Simulation summary

| Crystal | Space group | System | Method | Result | measured |
|---|---|---|---|---|---|
| Bi2UO6 | P-3m1 | temperature: 300 | Boltzmann equation in PET-OMat, on a structure that the potential relaxed and DFT didn't | off-diagonal share of the lattice thermal conductivity at 300 K in an MLIP-based BTE calculation 18 %; four-phonon scattering fraction for heat-carrying phonons at 300 K (BTE, MLIP) 9 %; phonon mean free path at which the normalized cumulative κL reaches 0.5 (BTE with an MLFF, T = 300 K) 10.8 nm | - |
| Ag₂PbBr₄ | P4/mmm | - | DFT-r2SCAN | heat of formation -0.63 eV/atom | - |
| barium trisulfide | P4̄2₁m | - | DFT-r2SCAN | average volume per atom 25.2 A^3/atom | BaS3 (P21212): volume 24.16 Å³/atom (diffraction) |
| Ca2IrAl | R3m | wavelength: 633, thickness: 10 | r2SCAN, from the optical spectrum | free-carrier plasma energy 3.90 eV | - |
| Sc₂TcH₂ | I4/mmm | - | DFT-r2SCAN | calculated VBM–CBM gap 0.00 eV | - |
| MgIn₂Te | P4/mmm | - | r2SCAN+rVV10 | theoretical density 5.91 g cm⁻³; formation energy with respect to competing phases 100 meV/atom; E_coh 2.82 eV/atom; density of states at the Fermi level 0.23 per eV per atom | - |
| Na₆BiTeF | Cmcm | - | DFT-r2SCAN | theoretical density 3.80 g cm⁻³; E_coh 2.54 eV/atom | - |
| Zn5O4Cl2 | P-4m2 | - | DFT-HSE06 | calculated smallest direct band-gap energy Eg,dir 2.72 eV | - |
| Pd₂CdGa | P4/mmm | - | linear response in PBEsol | electron-phonon coupling constant λ 0.35 | - |
| Cs₂LiTl₂Cl₅ | I4̄m2 | - | the Bethe-Salpeter equation (on r2SCAN's bands) | BSE binding energy of the lowest singlet exciton 0.819 eV; first bright exciton's total oscillator strength 2.37 per nm³; oscillator strength f of the lowest-energy bright exciton, maximized over light polarization 3.6 per nm³; exciton singlet–triplet splitting 295.6 meV | - |
| PaPtIn | P6̄2m | - | DFT-r2SCAN | net magnetization 0.33 Bohr magnetons per atom | - |
| LuO(OH)·H₂O | P2₁ | - | r2SCAN+D4 | average volume per atom 10.7 A^3/atom | - |